Simulation summary

With HSE06@PBE, we obtain for Ge6STe5 (P1) a theoretical max. energy gap near E<sub>F</sub> of 0.816 eV and a theoretical energy separation between the highest filled and lowest empty states of 0.816 eV. With AM05, we obtain for a neutral Si vacancy (next to 2 Hf, 9 Si and 3 Ti) in Ti<sub>2</sub>ZrHfSi<sub>8</sub> (C222, orthorhombic) (36-atom cell, from the pure elements) (remark: doubtful: it includes the strain energy of another functional's geometry) a formation enthalpy of 2.9 eV. Calculations on AgAl6 (R-3) with PET-MAD-S 1.6 (machine-learned potential) yield a mean atomic volume of 16 Å³/atom. With SevenNet-0 (machine-learned potential), we obtain for the Al<sub>2</sub>CuAg (11-20) surface (P-6m2, hexagonal) (7.1 Å film) a surface energy γ of 0.8 J/m2. With DFT-PBEsol, we obtain for the NbHfC<sub>2</sub> (11-20) surface (P-6m2, hexagonal) (9.6 Å film) (remark: doubtful: it includes the strain energy of another functional's geometry) a surface energy γ of 3.7 J/m2. With MACE-MPA-0 (machine-learned potential), we obtain for the CoFeB<sub>2</sub> (010) surface (Amm2, orthorhombic) (7.2 Å film) a surface energy γ of 2.6 J/m2. With HSE03, we obtain for a neutral Se-on-Te antisite defect (6-fold site) in a sheet of Sc<sub>2</sub>SeTe<sub>2</sub> (35-atom cell) (remark: doubtful) an electron affinity χ of 4.5 eV. Calculations on Si3GeC2 (C2) with PET-OMat-S (machine-learned potential) yield a ΔH<sub>mix</sub> relative to SiGe (Imm2) and SiC (Imm2) of 74.24 meV per atom. Calculations on Mo<sub>3</sub>WSeS<sub>5</sub>Te<sub>2</sub> (Pm, monoclinic) with PBE+D3(BJ) yield a mean atomic volume of 19 Å³/atom. Calculations on the wurtzite ZnS (10-10) surface (P6<sub>3</sub>mc, hexagonal) (13.1 Å film) with DFT-PBEsol yield an average nearest-neighbor distance of 2.277 Å, an extent of the slab's atomic coordinates along the surface normal of 11.28 Å and a minimum nearest-neighbour distance of 2.197 Å. With revPBE+D3(BJ), we obtain for rhombohedral GaLaO<sub>3</sub> (R-3c, rhombohedral) a theoretical band gap of 3.3 eV. In the lab, GaLaO3 (Pnma) shows a band gap of 4.4 eV. With revPBE+D3(BJ), we obtain for the trigonal Bi<sub>2</sub>Mg<sub>3</sub> (11-20) surface (4.7 Å film) a theoretical band gap of 1.1 eV. Measurements on Bi2Mg3 (amorphous) find an optical gap of 0.26 eV (film, 85 K, as deposited, unannealed, optical absorption).